DFT results

wurtzite CdS (P63mc) (+0.75% biaxial strain in the (0001) plane) was studied in PBE, where its cell volume per atom equals 26.4 Å^3/atom. In the lab, unstrained CdS (P63mc) shows a volume of 25.12 Å³/atom (diffraction).
Within r2SCAN, orthorhombic Mo₂WTaP₄ (#38) ((001) plane strained biaxially by +2%) is found to have a cell volume per atom of 15.1 Å^3/atom.
Within PBE+U, monoclinic Nb₄Ni₂Rb₂O₁₃ (#12) is found to have a cell volume per atom of 14.5 Å^3/atom.
W3MoS7Se (P3m1) (-1% biaxial strain in the (0001) plane) was studied in MACE-MPA-0+D3(BJ) (machine-learned potential), where its cell volume per atom equals 17.9 Å^3/atom.
monoclinic Ga₂GeSiO₇ (#8) was studied in PBEsol, where its cell volume per atom equals 11.0 Å^3/atom.
tetragonal TiSnBa₂O₆ (#123) ((001) plane strained biaxially by -1.6%) was studied in PET-OMAD-S (machine-learned potential), where its cell volume per atom equals 13.0 Å^3/atom.
Within r2SCAN, rhombohedral NbNaO₃ (#160) ((0001) plane strained biaxially by +0.75%) is found to have a cell volume per atom of 12.6 Å^3/atom. In experiments on unstrained NbNaO3 (Pbcm), the volume is 11.89 Å³/atom (diffraction).
Within PBEsol, monoclinic Ti₂CaS₄ (#12) is found to have a cell volume per atom of 19.5 Å^3/atom.